First-principles data

Within SevenNet-l3i5+D3(BJ) (machine-learned potential), TiHgCu$_{2}$SSe$_{3}$ (No. 8) ([001]–[010] shear strain: +3%) is found to have an E$_{strained}$ − E$_{unstrained}$ of 0.731 meV per atom and a shearing stress (τ) of 0.347 GPa.
Mo$_{2}$TiReTe$_{8}$ (No. 25) was studied in rVV10, where its density of states within about 0.4 eV of the Fermi energy equals 0.609 states/eV per atom, its spin polarization near E$_{F}$ equals 2.39 %, its shear modulus (VRH average) equals 21.36 GPa, its Hill-averaged Young's modulus equals 54.14 GPa, its maximum spin magnetic moment on a single atom equals 0.197 Bohr magnetons and its ν$_{VRH}$ equals 0.268.
Si$_{2}$N$_{2}$O (No. 36) (-1.5% uniaxial deformation along [001], cell otherwise fixed) was studied in PET-OMat-S (machine-learned potential), where its E$_{strained}$ − E$_{unstrained}$ equals 2.705 meV per atom and its uniaxial normal stress (compression negative) equals -4.747 GPa.
AlScN$_{2}$ (No. 115) (at p = 4.5 GPa) was studied in B3LYP, where its computed E$_{gap}$ equals 3.9 eV.
Within HSE06 hybrid DFT, SnMgAu$_{2}$Sr (No. 119) (using the SrAu$_{2}$ZnSn cell parameters) is found to have a computed E$_{gap}$ of 0.0 eV.
PtZrHfSe$_{6}$ (No. 156) (biaxially strained by -1% in the (0001) plane) was studied in rev-vdW-DF2, where its cell volume per atom equals 24 Å³ per atom.
Within HSE06 hybrid DFT, CaAuAs (P-6m2) (+4.5% uniaxial strain along [1-100]) is found to have a wavenumber of the lowest-lying optical phonon at the Brillouin zone centre (negative if imaginary) of 50.76 cm⁻¹.
CaSrCs$_{2}$I$_{2}$Br$_{4}$ (No. 139) was studied in DFT (PBEsol), where its direction-averaged hole mass m$_{h}$ (harmonic mean) equals 1.222 mₑ.
Sb$_{2}$S$_{5}$ (No. 15) was studied in r2SCAN meta-GGA, where its electron band mass equals 0.18 mₑ.
InKCl$_{3}$ (No. 146) (biaxially strained by -1% in the (0001) plane) was studied in r2SCAN meta-GGA, where its wavenumber of the lowest-lying optical phonon at the Brillouin zone centre (negative if imaginary) equals 51.31 cm⁻¹, its average ε$_{∞}$ equals 3.126 and its polarization-averaged long-wavelength refractive index equals 1.768.
Within r2SCAN meta-GGA, Sr$_{3}$Ba$_{3}$As$_{2}$PBr$_{3}$ (No. 8) (+3.6% (010) biaxial strain, out-of-plane dimension fixed) is found to have a wavenumber of the lowest-lying optical phonon at the Brillouin zone centre (negative if imaginary) of 42.05 cm⁻¹, an average ε$_{∞}$ of 4.902 and a polarization-averaged long-wavelength refractive index of 2.214.
Within r2SCAN meta-GGA, Cu$_{2}$Sr$_{2}$PAs (No. 187) is found to have a cell volume per atom of 22 Å³ per atom.
W$_{2}$Si (No. 164) was studied in r2SCAN+rVV10, where its cell volume per atom equals 15 Å³ per atom.
L12 Ir$_{3}$Ti (No. 221) (biaxially strained by +2% in the (001) plane) was studied in SevenNet-0 (machine-learned potential), where its wavenumber of the lowest-lying optical phonon at the Brillouin zone centre (negative if imaginary) equals 68.05 cm⁻¹.
Within HSE06 hybrid DFT, HgNa$_{2}$SiS$_{2}$Se$_{2}$ (No. 42) is found to have a cell volume per atom of 26 Å³ per atom.
ZrAsSe (No. 71) was studied in MACE-MPA-0 (machine-learned potential), where its shear modulus (VRH average) equals 49.91 GPa, its Hill-averaged Young's modulus equals 123.1 GPa, its ν$_{VRH}$ equals 0.234, its longitudinal wave speed c$_{L}$ in a polycrystal equals 4.718 km/s, its speed of sound (shear waves, polycrystal) equals 2.781 km/s and its Debye temperature Θ$_{D}$ from the average sound velocity equals 332.4 K.
Within DFT (PBEsol), MgCaSrAsP (No. 36) (remark: doubtful: two programs disagree under PBEsol) is found to have a direction-averaged hole mass m$_{h}$ (harmonic mean) of 0.328 mₑ.
Within HSE06+D3(BJ), Tl$_{2}$MgTe$_{4}$ (No. 166) (remark: doubtful) is found to have a computed direct gap E$_{g}$,dir of 0.433 eV.
InBPSb (No. 11) was studied in r2SCAN meta-GGA (remark: doubtful: it relaxed to a cell whose proportions differ from the given one's by over 8%), where its wavenumber of the lowest-lying optical phonon at the Brillouin zone centre (negative if imaginary) equals -53.91 cm⁻¹.
Al$_{2}$In$_{3}$P$_{3}$As$_{2}$ (No. 160) was studied in DFT (PBEsol), where its bulk modulus equals 69 GPa.
NbRuZn (P63/mmc) was studied in HSE06 hybrid DFT, where its cell volume per atom equals 15 Å³ per atom.
Al$_{4}$InAs$_{4}$Sb (No. 44) was studied in GW (G0W0@r2SCAN), where its computed E$_{gap}$ equals 1.8 eV.
L12 Co$_{3}$Ti was studied in MS-PBEl (remark: doubtful), where its E$_{f}$ equals -0.3 eV atom⁻¹.
Within PBEsol+DMFT, W3Mo5 (Im-3m) is found to have a maximum long-time d-shell magnetic moment in the paramagnetic phase of 0.077 Bohr magnetons, a largest unscreened (instantaneous) d-shell local moment of 1.748 Bohr magnetons and a ratio of the quasiparticle effective mass to the band mass of 1.070.
Within CHGNet 0.3.0 (machine-learned potential), Mg2LaHgP3 (P63/mmc) (+1.2% uniaxial strain along [11-20]) is found to have a wavenumber of the lowest-lying optical phonon at the Brillouin zone centre (negative if imaginary) of 18.25 cm⁻¹.
LuTiSbO6 (P312) (on the lattice of LuHfSbO6) was studied in r2SCAN meta-GGA (remark: doubtful: two programs disagree under PBEsol), where its static dielectric constant ε$_{0}$ equals 29.
AlNb (No. 62) was studied in PBEsol+DMFT, where its computed E$_{gap}$ equals 0.0 eV.
Within DFT (PBEsol), AlIrHfSr (No. 216) is found to have a bulk modulus of 120 GPa.
MgNb2O6 (C2/m) was studied in DFT (PBEsol) (remark: doubtful), where its direction-averaged hole mass m$_{h}$ (harmonic mean) equals 2.563 mₑ.
Measurements on CdSO4 (Pmn21) find a volume of 12.12 Å³/atom (diffraction). Within DFT-LDA, α-cadmium sulfate is found to have a cell volume per atom of 12 Å³ per atom.
Within r2SCAN meta-GGA, Ti2Sn (I4/mmm) (+1.2% shear strain between [001] and [100]) is found to have a wavenumber of the lowest-lying optical phonon at the Brillouin zone centre (negative if imaginary) of 191.2 cm⁻¹.
Within DFT (PBEsol), AlAsO4 (P3121) is found to have a static dielectric constant ε$_{0}$ of 5.